[derived from HSE06, and from the study of doping limits (r2SCAN+rVV10, against HSE06's band edges)] Cu2HgGeTe2Se2 [C2, no. 5]: doping-limit window width = 0.52 eV
[an optimally tuned hybrid (PBE-based, with a spin-orbit correction)] Zn3BeTe4 [P-43m, no. 215]: theoretical E_g^dir − E_g (optimally tuned hybrid) = 0.03 eV
[r2SCAN+D4] As2TeSe6 [C2/m], (20-1) surface: work function = 5.54 eV
[r²SCAN] ScPt2Si [Cmcm, no. 63], (112) surface plane: work function = 4.57 eV
[r2SCANh] CaCu2V2O8 [P2_1/c, no. 14]: largest local moment = 0.72 μ_B, magnetisation μ_0M = 0.00 T, energy of the lowest non-ferromagnetic order relative to the ferromagnetic state = -1 meV per magnetic atom
[r2SCAN+rVV10] CeSn3 [Pm-3m]: formation enthalpy = -0.58 eV/atom [measured: formation enthalpy = -234 kJ/mol (give or take 0.021, by direct calorimetry)]
[r²SCAN] ErNi2Al3 [P6/mmm, no. 191], O interstitial defect (remark: 4f moments left out): binding energy of a single interstitial O atom = 3.90 eV, relaxation volume of one O interstitial = 5.7 Å³, net spin moment change of the simulation cell after inserting one oxygen atom = 0.00 μ_B
[r2SCAN+rVV10] Nd3ZnO [Cmcm]: volume per atom = 23.1 Å3/atom
[r2SCAN+rVV10] Hf3Ni4As4 [Pm, no. 6]: volume per atom = 15.6 Å3/atom
[HSE06+D3] NaGe2N3 [Cmc2_1, no. 36]: net spin moment = 0.00 Bohr magnetons per atom
[r2SCANh] Sr8Pt7GeTe8O48 [P312, no. 149]: volume per atom = 14.0 Å3/atom
[r2SCAN+rVV10] Li3Ag3Sn [P6_3/m, no. 176], (10-11) surface plane: surface energy γ = 0.91 J m⁻²
[r²SCAN] MnRh5 [Cmmm]: largest local moment = 3.68 μ_B, magnetisation μ_0M = 0.28 T, spin polarization ratio at the Fermi energy (absolute value) = 25 %, energy of the lowest non-ferromagnetic order relative to the ferromagnetic state = 40 meV per magnetic atom
[r2SCAN+U] MgTiMo(PO4)3 [R3c], (11-20) surface: surface energy γ = 1.29 J m⁻²
[r2SCAN+rVV10] SrBiO3 [P21/c]: modulus of elasticity in shear = 56 GPa, elastic modulus (E) = 146 GPa
[r²SCAN] CdPdAs4O12 [P-31m, no. 162], (0001) surface plane: valence band maximum below the vacuum level = 6.06 eV